How well do first-principles methods describe RbC3O3N7 (Pca21)?

Volume: calculated: r2SCAN 13.62 Å³/atom | lab: 13.39 Å³/atom (153 K, diffraction)